DFT results

r2SCAN+rVV10 run on YBiOS2 (space group P4/nmm, #129) finished: calculated minimum vertical band gap in the presence of SOC = 0.34 eV
r2SCAN+rVV10 run on Bi3SbTe6 (space group P21/m) finished: calculated minimum vertical band gap in the presence of SOC = 0.40 eV
r2SCAN+rVV10 run on zinc telluride (ZnTe) (space group R-3m, #166) finished: calculated minimum vertical band gap in the presence of SOC = 1.00 eV; vs experimental value: ZnTe (F-43m): band gap = 2.26 eV
r2SCAN+rVV10 run on TlNb2PS10 (space group Pc) finished: calculated minimum vertical band gap in the presence of SOC = 1.42 eV
r2SCAN+rVV10 run on YbSnBr4 (space group P2/m, #10) finished: calculated minimum vertical band gap in the presence of SOC = 0.08 eV
r2SCAN run on InSb(P2O7)2 (space group Pna21, #33) finished: calculated minimum vertical band gap in the presence of SOC = 4.15 eV
r2SCAN run on mullite-type Bi2Ga4O9 finished: calculated minimum vertical band gap in the presence of SOC = 3.31 eV; vs experimental value: band gap = 2.75 eV (powder)
r2SCAN+rVV10 run on Cs2HgHfCl6 (space group R-3m, #166) finished: calculated minimum vertical band gap in the presence of SOC = 3.42 eV
r2SCAN+rVV10 run on Tl2InBr5 (space group I4mm) finished: calculated minimum vertical band gap in the presence of SOC = 2.88 eV
r2SCAN+rVV10 run on SrYAuSe3 (space group Pnma, #62) finished: calculated minimum vertical band gap in the presence of SOC = 1.48 eV
r2SCAN+rVV10 run on SnGeTe3 (space group P21/c) finished: calculated minimum vertical band gap in the presence of SOC = 0.56 eV
r2SCAN+rVV10 run on TlAuSe6 (space group P-1, #2) finished: calculated minimum vertical band gap in the presence of SOC = 0.66 eV
r2SCAN+rVV10 run on PaSbS4 (space group C2/m, #12) finished: calculated minimum vertical band gap in the presence of SOC = 1.17 eV
r2SCAN+rVV10 run on β-tellurium dioxide (space group Pbca, #61) finished: calculated minimum vertical band gap in the presence of SOC = 2.49 eV; vs experimental value: optical gap = 3.7 eV (optical absorption)
r2SCAN+rVV10 run on In2Sn2S5 (space group C2/m, #12) finished: calculated minimum vertical band gap in the presence of SOC = 0.30 eV
r2SCAN run on ordered Hf0.75Zr0.25O2 (space group I-42m, #121) finished: calculated minimum vertical band gap in the presence of SOC = 5.06 eV